{"formula": "Ba3IrN3", "sg": "P63/m", "case": "(0001) surface", "xc": "r²SCAN", "workfunction [eV]": 2.50}
{"formula": "gallium", "sg": "Pnnm, orthorhombic", "case": "(110) facet", "xc": "GGA-PBEsol", "workfunction [eV]": 4.14, "measured": "Ga (Cmce): work function 4.32 eV (polycrystal, photoelectric effect)"}
{"formula": "Sc2Hg2O", "sg": "Fd-3m, cubic", "case": "(211) facet", "xc": "r²SCAN+rVV10", "workfunction [eV]": 3.27}
{"formula": "Heusler LiPd2Ga", "case": "(221) facet", "xc": "r²SCAN", "workfunction [eV]": 3.85}
{"formula": "Ta5W2Mo2B2", "sg": "Cmmm, orthorhombic", "case": "(101) facet", "xc": "r²SCAN", "workfunction [eV]": 4.57}
{"formula": "MoTc4BeSi2", "sg": "I4/mcm, tetragonal", "case": "(112) facet", "xc": "r²SCAN", "workfunction [eV]": 4.54}
{"formula": "V4N5", "sg": "P6_3/mmc, hexagonal", "case": "(10-11) facet", "xc": "GGA-PBEsol", "workfunction [eV]": 4.92}
{"formula": "U2Mo2C3", "sg": "C2/m", "case": "(001) surface", "xc": "GGA-PBEsol", "workfunction [eV]": 3.83}
{"formula": "rock-salt cadmium telluride", "sg": "Fm-3m, cubic", "case": "(100) facet", "xc": "r²SCAN+rVV10", "workfunction [eV]": 5.05, "measured": "CdTe (F-43m): work function 5.7 eV"}
{"formula": "Tm5S7", "sg": "C2/m, monoclinic", "case": "(10-1) facet", "xc": "r²SCAN+rVV10", "workfunction [eV]": 3.74}
{"formula": "HfBeGa2", "sg": "P4/mmm, tetragonal", "case": "(111) facet", "xc": "r²SCAN", "workfunction [eV]": 4.50}
{"formula": "La2MgC4", "sg": "P4/mbm", "case": "(102) surface", "xc": "r²SCAN", "workfunction [eV]": 2.51}
{"formula": "V2BeSi3", "sg": "C222_1, orthorhombic", "case": "(101) facet", "xc": "r²SCAN", "workfunction [eV]": 4.53}
{"formula": "Mo5Ru", "sg": "P-3m1, trigonal", "case": "(11-22) facet", "xc": "r²SCAN+rVV10", "workfunction [eV]": 4.03}
{"formula": "ZnAl2B6", "sg": "P6/mmm, hexagonal", "case": "(0001) facet", "xc": "r²SCAN+rVV10", "workfunction [eV]": 4.79}
{"formula": "MnCo3", "sg": "Cmmm, orthorhombic", "case": "(021) facet", "xc": "r²SCAN", "workfunction [eV]": 4.22}
{"formula": "LiMgGa", "sg": "Pnma, orthorhombic", "case": "(210) facet", "xc": "r²SCAN", "workfunction [eV]": 3.83}
{"formula": "C40 VSi2", "sg": "P6422", "case": "(11-20) surface", "xc": "GGA-PBEsol", "workfunction [eV]": 4.36, "measured": "VSi2 (P6222): work function 3.2 eV (298 K)"}
{"formula": "YNb2N4", "sg": "Cmcm", "case": "(130) surface", "xc": "r²SCAN", "workfunction [eV]": 2.69}
{"formula": "Ca4Zn2Te3", "sg": "P-3m1, trigonal", "case": "(01-12) facet", "xc": "r²SCAN+rVV10", "workfunction [eV]": 3.58}
{"formula": "ScHfB4", "sg": "C2/m, monoclinic", "case": "(001) facet", "xc": "GGA-PBEsol", "workfunction [eV]": 4.02}
{"formula": "LaNiC", "sg": "P4_2/mmc, tetragonal", "case": "(113) facet, without spin polarization", "xc": "r²SCAN", "workfunction [eV]": 2.37}
{"formula": "AcMgSb2", "sg": "Pbcm", "case": "(100) surface", "xc": "r²SCAN+rVV10", "workfunction [eV]": 4.24}
{"formula": "Mn3Ni2Cu", "sg": "P-3m1, trigonal", "case": "(11-20) facet", "xc": "r²SCAN", "workfunction [eV]": 4.44}
{"formula": "Ta3B2", "sg": "P4/mbm, tetragonal", "case": "(201) facet", "xc": "r²SCAN", "workfunction [eV]": 4.45}
{"formula": "ScZr4Os5", "sg": "R-3m", "case": "(10-10) surface", "xc": "r²SCAN", "workfunction [eV]": 3.53}
{"formula": "B2 IrAl", "sg": "Pm-3m, cubic", "case": "(210) facet", "xc": "r²SCAN", "workfunction [eV]": 4.59}
{"formula": "PtHg2", "sg": "P4/mmm, tetragonal", "case": "(101) facet", "xc": "GGA-PBEsol", "workfunction [eV]": 4.63}
{"formula": "PdCdAs", "sg": "F-43m, cubic", "case": "(100) facet", "xc": "r²SCAN", "workfunction [eV]": 4.46}
{"formula": "AgCd3", "sg": "Pmmn, orthorhombic", "case": "(100) facet", "xc": "r²SCAN", "workfunction [eV]": 3.93}
{"formula": "monoclinic molybdenum dioxide", "case": "(10-2) facet", "xc": "r²SCAN", "workfunction [eV]": 4.83, "measured": "MoO2 (monoclinic distorted rutile, P21/c): work function 5.15 eV (VLEED)"}
{"formula": "Ti2GeSi3", "sg": "C222_1, orthorhombic", "case": "(101) facet", "xc": "r²SCAN", "workfunction [eV]": 4.30}